Computed values

tetragonal Hf7 Ta1 in I4/mmm, tetragonal / DFT-HSE06 / volume: 22 A^3/atom
Sc4Te3Se in Cmmm, -1.2% uniaxial strain along [100] / DFT-r2SCAN / volume: 24 A^3/atom
Sr5N2Se2 in C2/m, at 8 GPa / DFT-HSE06 / volume: 23 A^3/atom
rhombohedral Cd2 S3 Se2 Zn3 in R3m, rhombohedral, under uniaxial strain of +2.4% in the [0001] direction / SevenNet-l3i5 (machine-learned potential) / volume: 24 A^3/atom
CoNi4Fe3 in Cmm2 / DFT-PBEsol / volume: 11 A^3/atom
monoclinic Ca1 O3 Sb1 in C2/m, monoclinic / DFT-PBEsol / volume: 13 A^3/atom
alpha-CsPbCl₃ / MACE-MPA-0 (machine-learned potential) / volume: 38 A^3/atom [measured: volume = 35.22 Å³/atom (diffraction)]
Ba2CaNAs in P4/mmm / PET-OMat-S (machine-learned potential) / volume: 29 A^3/atom
tetragonal Ga2 O1 Sc4 in I4/mmm, tetragonal / DFT-PBEsol / volume: 18 A^3/atom
monoclinic S1 Se5 Zr3 in Cm, monoclinic / r2SCAN+rVV10 / volume: 25 A^3/atom
monoclinic C2 N2 Ta1 W3 in Cm, monoclinic / PET-MAD-S 1.6 (machine-learned potential) / volume: 11 A^3/atom
monoclinic Ga1 Nb1 O4 in C2/m, monoclinic, (001)-plane biaxial strain: +1.5% / DFT-r2SCAN / volume: 13 A^3/atom [measured: unstrained Ga1 Nb1 O4 (C2): volume = 12.59 Å³/atom (diffraction)]
CaTiF6 in Fm-3m, +2% biaxial strain in the (001) plane / PET-MAD-S 1.6 (machine-learned potential) / volume: 18 A^3/atom [measured: unstrained CaTiF6 (R-3m): volume = 16.99 Å³/atom (diffraction)]
trigonal Ag1 Ir1 Ni4 in P3m1, trigonal / DFT-HSE06 / volume: 13 A^3/atom
hexagonal Ba2 Bi1 Li2 Sb1 in P6̄m2, hexagonal / DFT-HSE06 / volume: 33 A^3/atom
Heusler MgNi₂Sb / DFT (LDA) / volume: 14 A^3/atom [measured: volume = 13.84 Å³/atom (diffraction)]
orthorhombic Ni2 Ru7 in Immm, orthorhombic / DFT-r2SCAN / volume: 13 A^3/atom
rhombohedral Te4 Ti3 in R3̄, rhombohedral, (0001)-plane biaxial strain: +2% / DFT-HSE06 / volume: 29 A^3/atom
triclinic Hg4 S1 Se1 Te2 in P1, triclinic / DFT-r2SCAN / volume: 32 A^3/atom
MgBeGe2P4 in I-4 / PBEsol0 / volume: 19 A^3/atom
rhombohedral Ag3 Fr1 Rb2 Sb2 in R3̄m, rhombohedral / BEEF-vdW / volume: 38 A^3/atom
rhombohedral Cd5 Se7 Zn2 in R3m, rhombohedral, (0001)-plane biaxial strain: +1.5% / DFT-HSE06 / volume: 28 A^3/atom
trigonal S5 Sn1 Te3 V3 in P3m1, trigonal / rev-vdW-DF2 / volume: 21 A^3/atom
MnRhCoAl in P-43m / DFT (LDA) / volume: 12 A^3/atom
monoclinic Ca2 O6 Ti1 W1 in C2/m, monoclinic / DFT-r2SCAN / volume: 12 A^3/atom
perovskite CsCaH₃ in Pm3̄m, cubic / SevenNet-0 (machine-learned potential) / volume: 20 A^3/atom
tetragonal Pt3 V1 Zn2 in P4/mmm, tetragonal, (001)-plane biaxial strain: +0.8% / DFT-PBEsol / volume: 14 A^3/atom
Rh7Al in Fm-3m, -2.25% biaxial strain in the (001) plane / DFT-PBEsol / volume: 13 A^3/atom
tetragonal Mn1 Si1 Zn1 in P4/nmm, tetragonal / SevenNet-0 (machine-learned potential) (remark: not the ground state) / volume: 14 A^3/atom
Hf3Zr3GeSi2 in P-62m, +1.5% biaxial strain in the (11-20) plane / PET-OMat-S (machine-learned potential) / volume: 20 A^3/atom
LuN2 in Fm-3m / DFT-HSE06 / volume: 13 A^3/atom
rhombohedral In2 S3 in R3̄c, rhombohedral, under uniaxial strain of -1% in the [112̄0] direction / DFT-HSE06 / volume: 22 A^3/atom [measured: unstrained In2 S3 (R-3c): volume = 21.83 Å³/atom (diffraction)]